Benchmark for SrS2 (I4/mcm)

Lattice constant a: calculated: DFT-r2SCAN 6.128 Å; DFT-PBEsol 6.035 Å | measured: 6.095 Å (cell quoted from ICSD entry 642)
Lattice constant c: calculated: DFT-r2SCAN 7.683 Å; DFT-PBEsol 7.614 Å | measured: 7.616 Å (cell quoted from ICSD entry 642)